Compound; Symmetry; Case; experimental value; Method; Remark; Result
GaLiCo₄Ge₂; P4/mmm; 1 + 1 superlattice; -; WC; -; V/N 11.3 Å^3/atom
ReLaCs₂N₄; I4̄; -; -; SevenNet-0+D3(BJ) (machine-learned potential); -; ΔE_f -0.74 eV/atom
ZnRhIrTa; I4̄m2; -; -; LDA; doubtful: it includes the strain energy of another functional's geometry; ΔE_f -0.59 eV/atom
ordered Pd₃Se₀.₅S₀.₅; Amm2; 1 + 1 superlattice; -; r2SCAN+SOC; -; V/N 16.3 Å^3/atom
Ti2HfTaC2N2; Cm; 1 + 1 superlattice; -; PET-OMAD-S (machine-learned potential); -; V/N 10.4 Å^3/atom
InCdZr₆; F4₁32; 2 + 2 superlattice; -; r2SCAN; doubtful: the average over energy may be far from the value at the Fermi level itself, and can even change the other way; density of states within about 0.4 eV of the Fermi energy 0.911 states/eV per atom
CdSr₂Si; Amm2; -; -; PBEsol; -; ΔE_f -0.33 eV/atom
Au₃Pd₃Mg₂; Pmm2; 1 + 1 superlattice; -; r2SCAN; -; density of states within about 0.4 eV of the Fermi energy 0.331 states/eV per atom
wurtzite CdS; P63mc; -; band gap = 2.5 eV (wurtzite, bulk); TASK; -; theoretical bandgap energy 2.71 eV
ordered Rb₀.₅K₀.₅CuC₂; P4̄m2; 1 + 1 superlattice; -; MS-PBEl; -; theoretical bandgap energy 2.20 eV
GaAl₂Mn; P6₃/mmc; -; -; PBEsol+DMFT; -; "largest local d moment surviving at long times in the paramagnet 1.114 μB; maximum equal-time d-shell moment 2.156 μB; mass enhancement m*/m 1.993"
InCoMn₂; F4̄3m; -; -; PBEsol; not the ground state; "R(589 nm) 56.51 %; n at 589 nm 2.651; n at 193 nm 1.639; k at 193 nm 1.763"
ordered Nb₃Te₀.₅S₀.₅; P3̄; 3 + 3 superlattice; -; PET-OMAD-S (machine-learned potential); -; ΔE_f -0.22 eV/atom
ordered Hf₀.₅Zr₀.₅NiCuAl; P3m1; 1 + 1 superlattice; -; PET-OMat-S (machine-learned potential); -; "isotropic shear modulus μ (Hill approximation) 63.74 GPa; E_VRH 165.3 GPa; ω_max(Γ) of the simulation cell 330.8 cm-1; ν (Hill average) 0.296; aggregate compressional wave velocity V_P 5.282 km/s; polycrystalline shear wave velocity 2.841 km/s"
Ni3Sn; P63/mmc; -; volume = 12.89 Å³/atom (diffraction); LDA; -; V/N 12.0 Å^3/atom
CoNbTa; P4/nbm; 2 + 2 superlattice; -; r2SCAN+rVV10; doubtful: it includes the strain energy of another functional's geometry; ΔE_f -0.15 eV/atom